tetragonal SRO327 (I4/mmm, No. 139)
functional: PBEsol
near-Fermi-level density of states (DOS, window half-width ≈ 0.4 eV): 0.472 states/eV per atom
near-E<sub>F</sub> spin polarization: -14.17 %
maximum local spin moment: 0.995 Bohr magnetons

TiMo5Ge2 (P-4m2), at 4 GPa
functional: SevenNet-0 (machine-learned potential)
volume per atom: 15.0 A^3/atom

tetragonal copper gold aluminum selenide CuAuAl<sub>2</sub>Se<sub>4</sub> (I-4, No. 82), at 2 GPa
functional: GW (G0W0@r²SCAN)
computed electronic band gap: 1.63 eV

Ca2CuWO6 (C2/m)
functional: PBEsol
maximum local spin moment: 0.583 Bohr magnetons

tetragonal intermetallic MgScRhPt (P-42m, No. 111)
functional: SG4
ΔE<sub>f</sub>: -0.88 eV atom⁻¹

monoclinic intermetallic TaNb<sub>2</sub>Mo<sub>2</sub>W<sub>6</sub> (Cm, No. 8), -1% biaxial strain in the (100) plane
functional: PBEsol
volume per atom: 15.9 A^3/atom

rhombohedral Ir<sub>4</sub>As<sub>4</sub>TeS<sub>3</sub> (R3, No. 146)
functional: PBEsol
hole effective mass m<sub>h</sub>* harmonically averaged over directions: 0.536 m0
VRH shear modulus G: 108.0 GPa
E<sub>VRH</sub>: 269.6 GPa
elastic modulus C<sub>11</sub>: 326.8 GPa
elastic modulus C<sub>12</sub>: 115.0 GPa

triclinic BaAg<sub>2</sub>SiTeS<sub>2</sub>Se (P1, No. 1)
functional: PBEsol
mass per unit volume: 5.446 g/cc
average distance from each atom to its closest neighbor: 2.424 angstrom
length of lattice vector a: 6.257 angstrom
lattice parameter b: 6.341 angstrom
lattice parameter c: 6.400 angstrom
mean bond length between the Si site and its 4 nearest neighbours: 2.269 angstrom

hexagonal Ti<sub>4</sub>GaC<sub>2</sub>O (P-6m2, No. 187)
functional: SG4
near-Fermi-level density of states (DOS, window half-width ≈ 0.2 eV): 0.366 states/eV per atom

trigonal intermetallic Mo<sub>2</sub>Ru<sub>3</sub> (P3m1, No. 156), +1.5% uniaxial strain along [0001]
functional: PET-OMAD-S (machine-learned potential)
volume per atom: 14.2 A^3/atom

CdHgSSe (P3m1), -2.4% biaxial strain in the (0001) plane
functional: PBEsol
volume per atom: 26.1 A^3/atom

triclinic yttrium copper selenide Y<sub>3</sub>CuSe<sub>6</sub> (P-1, No. 2), +2% uniaxial strain along [001]
functional: r2SCAN
length of lattice vector a: 4.258 angstrom
lattice parameter b: 6.919 angstrom
lattice parameter c: 8.937 angstrom
mass per unit volume: 5.241 g/cc
average distance from each atom to its closest neighbor: 2.623 angstrom
minimum first-shell distance around Y: 2.835 angstrom

BaZrPd2Sb2 (P-3m1), -1.5% biaxial strain in the (0001) plane
functional: SCAN
near-Fermi-level density of states (DOS, window half-width ≈ 0.2 eV): 0.456 states/eV per atom

monoclinic hafnium(IV) chloride (P2/c, No. 13), +2% biaxial strain in the (001) plane
functional: rev-vdW-DF2
first-shell Cl bond distance (max.): 2.660 angstrom
relative change in the (001) interplanar spacing: -0.914 %

monoclinic TaPt<sub>2</sub>S<sub>4</sub>Te<sub>2</sub> (C2/m, No. 12), +3% biaxial strain in the (001) plane
functional: r2SCAN
near-Fermi-level density of states (DOS, window half-width ≈ 0.2 eV): 0.507 states/eV per atom
energy relative to the unstrained structure: 17.26 meV per atom
mean biaxial stress (tension positive): 3.921 GPa

orthorhombic intermetallic ScTa<sub>5</sub> (Cmmm, No. 65), at 1 GPa
functional: r2SCAN
mass per unit volume: 14.13 g/cc
average distance from each atom to its closest neighbor: 2.823 angstrom
shortest Ta nearest-neighbor distance: 2.796 angstrom

C6H2F4O2 (P21/c)
functional: rVV10
average electron effective mass: 0.61 m0

IrPdGe (P4/nmm)
functional: r²SCAN+rVV10
near-Fermi-level density of states (DOS, window half-width ≈ 0.2 eV): 0.622 states/eV per atom

hexagonal magnesium manganese arsenide Mg<sub>6</sub>MnAs<sub>2</sub> (P-62m, No. 189), +1.5% uniaxial strain along [0001], other dimensions held
functional: TPSS
computed electronic band gap: 0.00 eV

orthorhombic Sn<sub>4</sub>SiGe<sub>3</sub> (Pmm2, No. 25)
functional: PET-MAD-S 1.6 (machine-learned potential)
ΔE<sub>f</sub>: 0.09 eV atom⁻¹

hexagonal silver iron oxide (P6<sub>3</sub>/mmc, No. 194), spins parallel
functional: PBEsol
length of lattice vector a: 2.820 angstrom
lattice parameter c: 12.55 angstrom
mass per unit volume: 7.519 g/cc
average distance from each atom to its closest neighbor: 1.967 angstrom
experiment: AgFeO2 (P63/mmc): a = 3.039, c = 12.395 Å; AgFeO2 (delafossite, R-3m): density = 6.39 g/cm³ (single crystal, Berman balance in toluene)

tetragonal Sn<sub>2</sub>CuTe<sub>2</sub>F<sub>2</sub> (P-4m2, No. 115)
functional: PBEsol
ΔE<sub>f</sub>: -0.95 eV atom⁻¹

hexagonal intermetallic CaLa<sub>2</sub>Zn<sub>6</sub> (P6/mmm, No. 191), -0.75% uniaxial strain along [0001]
functional: r2SCAN
⟨ε<sub>⊥</sub>⟩: 0.175 %

tetragonal strontium hafnium nickel oxide Sr<sub>2</sub>HfNiO<sub>6</sub> (P4/mmm, No. 123), -0.75% biaxial strain in the (110) plane
functional: LDA
magnetic moment: 0.02 μ_B/atom

tetragonal CdSiN<sub>2</sub> (I-42d, No. 122), -1.2% biaxial strain in the (001) plane
functional: HSE06
length of lattice vector a: 4.737 angstrom
lattice parameter c: 8.311 angstrom
mass per unit volume: 6.001 g/cc
average distance from each atom to its closest neighbor: 1.873 angstrom
minimum first-shell distance around Cd: 2.262 angstrom
first-shell Cd bond distance (max.): 2.262 angstrom

trigonal intermetallic Rh<sub>4</sub>NiCu (P3m1, No. 156), -2.4% uniaxial strain along [0001]
functional: WC
near-Fermi-level density of states (DOS, window half-width ≈ 0.2 eV): 1.502 states/eV per atom
near-E<sub>F</sub> spin polarization: -1.98 %
maximum local spin moment: 0.691 Bohr magnetons

monoclinic intermetallic Rh<sub>5</sub>Co (P2/m, No. 10), spins 120° spiral
functional: PBEsol
maximum local spin moment: 1.507 Bohr magnetons
total energy relative to the calculation initialised with parallel magnetic moments: 6.513 meV per Co atom

hexagonal niobium(IV) selenide (P6<sub>3</sub>mc, No. 186), +1% uniaxial strain along [11-20]
functional: r²SCAN+D3(BJ)
volume per atom: 21.9 A^3/atom
experiment: unstrained NbSe2 (P-6m2): volume = 22.24 Å³/atom (diffraction)

cubic manganese zinc gallium oxide MnZnGa<sub>4</sub>O<sub>8</sub> (F-43m, No. 216), +1% biaxial strain in the (111) plane
functional: PBEsol
volume per atom: 10.7 A^3/atom

cubic hafnium manganese iridium germanide HfMnIrGe (F-43m, No. 216), on the lattice of TiMnIrGe
functional: LDA
computed electronic band gap: 0.38 eV

Cr6C5 (C2/m)
functional: r2SCAN
Debye temperature from elastic wave velocities: 742.2 K

trigonal zirconium molybdenum selenide ZrMo<sub>2</sub>Se<sub>8</sub> (P-3m1, No. 164)
functional: rVV10
remark: doubtful: the cell is unstable against strain in DFT
elastic modulus C<sub>11</sub>: 14.30 GPa
elastic modulus C<sub>12</sub>: 93.36 GPa
elastic modulus C<sub>13</sub>: 19.05 GPa
elastic modulus C<sub>33</sub>: 23.72 GPa
elastic modulus C<sub>44</sub>: -27.69 GPa